Simulation summary

According to DFT (PBEsol), aluminum incorporated on the silicon sublattice (site 4 of 10) in Ge$_{2}$Si$_{5}$ (R3m) (1 in 30) (remark: doubtful) has a substitutional energy of 0.62 eV. According to DFT (PBEsol), cobalt incorporated on the gold sublattice in Ni$_{7}$Au (Fm$\bar{3}$m) (1 in 4) (remark: doubtful) has a spin polarization around the Fermi energy of -62.06 % and a total spin magnetic moment of the cell of 17.75 μB. According to DFT (PBEsol), tungsten incorporated on the niobium sublattice (next to 6 N) in TaNb$_{2}$CN$_{2}$ (P3m1) (1 in 8) has a substitutional energy of 1.07 eV. According to PBE+D3, the (1 1 0) facet of fluorite-type AuGa$_{2}$ (4.4 Å film) (remark: doubtful) has a DOS near E$_{F}$ (about ±0.2 eV) of 0.470 states/eV per atom. At the DFT (PBEsol) level, the (10-10) surface of PdCrSb2 (P-3m1) (10.6 Å film) shows a net magnetic moment μ of 0.74 μB per atom. At the HSE06@PBE level, Ga3PAsSb (Imm2) shows a theoretical smallest direct gap of 0.766 eV. According to MACE-MPA-0 (machine-learned potential), a two-dimensional (2D) nanosheet of HfZrVSe$_{6}$ has an alloy formation energy referenced to the corresponding Hf$_{2}$VSe$_{6}$ and Zr$_{2}$VSe$_{6}$ sheets of 0.976 meV atom⁻¹. According to DFT (PBE), Zn substituting for Ni in Ni (I4/mmm) (under +1.5% of biaxial strain in the (001) plane, 6.25% Zn) has an a of 2.525 Å, a unit cell dimension c of 3.485 Å, an average nearest-neighbor distance at the 12-coordinate dopant site of 2.527 Å and a relative change in volume per atom of 0.923 %. At the DFT (PBE) level, the (1 1 0) facet of SiSn (F$\bar{4}$3m) (10.7 Å film, hydrogen-capped) shows a z$_{max}$ − z$_{min}$ of the non-H nuclei in the slab of 8.512 Å and a d$_{min}$ (non-H atoms only) of 2.604 Å. When CdSe (P63mc) is measured, the ionisation energy is 6.62 eV (photoemission). According to HSE06@PBE, the (10$\bar{1}$0) facet of wurtzite cadmium(II) selenide (7.5 Å film) has a VBM depth below vacuum of 6.21 eV. At the DFT (PBEsol) level, the (110) surface of TiCrH (Amm2) (8.7 Å film) (remark: doubtful) shows an E$_{vac}$ − E$_{F}$ of 3.58 eV. According to DFT-LDA, the (1 0 0) facet of FeB-type titanium monosilicide (12.8 Å film) has an E$_{vac}$ − E$_{F}$ of 3.21 eV. At the DFT (PBEsol) level, the (11$\bar{2}$0) facet of HfZrN$_{2}$ (P$\bar{6}$m2) (6.3 Å film) shows a specific surface energy of 2.77 J/m2. According to HSE06@PBE, CsK$_{3}$Ag$_{2}$Bi$_{2}$ (Pm) has a theoretical energy band gap of 1.13 eV. Experiment gives GaN (F-43m) a band gap of 3.3 eV (cubic). At the HSE06@PBE level, zinc-blende gallium mononitride (F$\bar{4}$3m) shows a theoretical energy band gap of 3.03 eV. At the revPBE+D3(BJ) level, Al substituting for Si (site 2 of 2) in coesite (SiO2) (C2/c) (1 in 8) shows a total spin magnetic moment of the cell of 1 μB and a largest single-site spin moment (m$_{max}$) of 0.243 μB.